Calculated properties

ordered Sr0.75Ca0.25O (space group Pm-3m, cubic) was studied in DFT (r2SCAN), where its calculated min. direct gap equals 3.786 eV. V5B6 (space group Cmmm, orthorhombic) (+2.4% isotropic strain within the (001) plane) was studied in TM, where its DOS within ~0.4 eV of E_F equals 0.393 states/eV per atom. Lu2ScInN (space group P4/mmm) (on the lattice of Y2ScInN) was studied in DFT (PBEsol), where its elastic stiffness c33 equals 182.5 GPa, its elastic stiffness c44 equals 72.34 GPa, its Poisson's ratio (Hill) equals 0.176, its longitudinal sound speed in the polycrystalline material equals 4.468 km/s, its polycrystalline transverse sound velocity equals 2.802 km/s and its Debye temperature derived from elastic moduli equals 337.5 K. AgSbS16F6 (space group C2/c) (at 1.5 GPa) was studied in HSE06+D3(BJ) (remark: without LO-TO splitting), where its highest optical phonon frequency at Γ equals 661 cm^-1. Within r2SCAN+SOC, LuPt2Ni (space group P4/mmm) is found to have a calculated band gap E_g of 0.00 eV. carbon dioxide (space group P42/mnm, tetragonal) was studied in vdW-DF, where its CBM effective mass equals 1.61 m₀. Pt3Pd5 (space group I-4m2, tetragonal) was studied in PET-OMat-S (machine-learned potential), where its mean atomic volume equals 15.3 A^3/atom. TiSHCl (space group R3m) (-0.8% biaxial strain in the (0001) plane) was studied in r2SCAN+D3(BJ), where its mean atomic volume equals 14.4 A^3/atom. Mn3Ag11 (space group C2/m, monoclinic) was studied in DFT (PBEsol), where its DOS within ~0.4 eV of E_F equals 0.356 states/eV per atom, its spin polarization ratio near the Fermi energy equals -23.88 % and its largest single-site spin moment (m_max) equals 3.922 μB. Within AM05+U, Sr2Fe2OSe2F2 (space group I4/mmm, tetragonal) (ISPIN = 1) (remark: doubtful: it includes the strain energy of another functional's geometry) is found to have an energy difference E − E(FM start) of 2069 meV per Fe atom. Within DFT (PBEsol), ordered Cd0.25Hg0.5Zn0.25Te (space group I-4, tetragonal) is found to have a unit-cell edge length a of 6.392 angstrom, a cell parameter along the c axis of 12.80 angstrom, a ρ_calc of 6.919 g/cm^3 and an average nearest-neighbor distance of 2.705 angstrom. CdClI (space group C2/m, monoclinic) was studied in r2SCAN+D3(BJ), where its ρ_calc equals 4.984 g/cm^3, its average nearest-neighbor distance equals 2.738 angstrom, its unit-cell edge length a equals 13.87 angstrom, its cell length b equals 4.114 angstrom, its cell parameter along the c axis equals 6.868 angstrom and its lattice parameter β (conventional cell) equals 110.9 deg. Pb5ZnSeTe5 (space group P3m1, trigonal) was studied in WC (remark: doubtful: it includes the strain energy of another functional's geometry), where its ΔE_f equals -0.32 eV per atom. Within DFT (LDA), Ag2CdSiTe4 (space group Ama2, orthorhombic) is found to have a DOS within ~0.4 eV of E_F of 0.373 states/eV per atom. Cd4SnO5 (space group I4, tetragonal) was studied in DFT (PBEsol), where its CBM effective mass equals 0.65 m₀. Measurements on unstrained SrTaNO2 (perovskite, I4/mcm) find an optical gap of 2.1 eV (powder, 298 K, diffuse reflectance onset). Within evGW0@r2SCAN, SrTaNO2 (space group Ima2, orthorhombic) (-3% isotropic strain within the (001) plane) is found to have a calculated min. direct gap of 1.963 eV. Within DFT (r2SCAN), iron diboride (space group Pmmn, orthorhombic) is found to have a ΔE_f of -0.10 eV per atom. B2 NiTi (at p = 4 GPa) was studied in WC, where its DOS within ~0.2 eV of E_F equals 1.327 states/eV per atom and its Fermi-surface average of v_F equals 3.547 10⁵ m/s. Within DFT (r2SCAN), VWSi2C4 (space group P3m1, trigonal) (constrained to the NbWSi2C4 lattice) is found to have a calculated band gap E_g of 0.00 eV. VSi (space group P213, cubic) was studied in hybrid DFT (HSE06), where its calculated band gap E_g equals 0.00 eV. Zn4AlGaO7 (space group P63/mmc, hexagonal) (-3% isotropic strain within the (0001) plane) was studied in hybrid DFT (HSE06), where its calculated band gap E_g equals 2.90 eV. Experiment gives Sr3V2O8 (R-3m) a volume of 14.10 Å³/atom (diffraction). Within DFT (PBEsol), strontium orthovanadate (space group C2, monoclinic) is found to have a mean atomic volume of 13.9 A^3/atom. When ZrS2 (P-3m1) is measured, the band gap is 1.7 eV. Within HSE06+D3(BJ), zirconium(IV) sulfide (space group P63/mmc, hexagonal) is found to have a calculated band gap E_g of 0.75 eV. Within PBEsol+SOC, UFeGa (space group P-62m, hexagonal) is found to have a DOS within ~0.2 eV of E_F of 1.707 states/eV per atom, a largest single-site spin moment (m_max) of 0.527 μB and a largest single-atom μ_orb (magnitude) of 0.466 μB. Within r2SCAN+D3(BJ)-ATM, ScAuIn5 (space group P4/mmm) (-3% uniaxial strain along [001]) is found to have a mean atomic volume of 22.9 A^3/atom. ordered In0.5Al0.5Cl3 (space group C2, monoclinic) (uniaxial [100] strain of +1%) was studied in r2SCAN+D3(BJ), where its strong-absorption edge at α = 10 × 10⁴ cm⁻¹ equals 4.748 eV, its reflectance R at λ = 589 nm equals 9.357 %, its real part of the complex refractive index at 589 nm equals 1.881, its Im(ñ) at 589 nm equals 0.000, its real part of the complex refractive index at 193 nm equals 2.089 and its Im(ñ) at 193 nm equals 0.274. Within HSE06+D3(BJ), Bi3Se4 (space group R-3m) (-3% biaxial strain in the (0001) plane) is found to have a calculated band gap E_g of 0.00 eV. Gd6CoTe2 (space group P-62m) was studied in MACE-MPA-0 (machine-learned potential), where its ΔE_f equals -0.68 eV per atom. Within DFT (r2SCAN), Ca7Bi3O2 (space group I4/mmm, tetragonal) is found to have a unit-cell edge length a of 4.731 angstrom, a cell parameter along the c axis of 27.01 angstrom, a ρ_calc of 5.161 g/cm^3, an average nearest-neighbor distance of 2.707 angstrom, a minimum first-shell distance around Bi of 3.244 angstrom and a maximum first-shell Bi–neighbour separation r_max of 3.460 angstrom. Within DFT (r2SCAN), LaSeO (space group Cmce, orthorhombic) is found to have a CBM effective mass of 0.49 m₀. Ga2Al2B3As7 (space group R3m, rhombohedral) (+3% isotropic strain within the (0001) plane) was studied in hybrid DFT (HSE06), where its mean atomic volume equals 19.7 A^3/atom. CH8N4O4Te (space group P-1, triclinic) (+2% isotropic strain within the (100) plane) was studied in rVV10 (remark: doubtful), where its reciprocal of the direction-averaged inverse hole effective mass equals 3.062 m₀.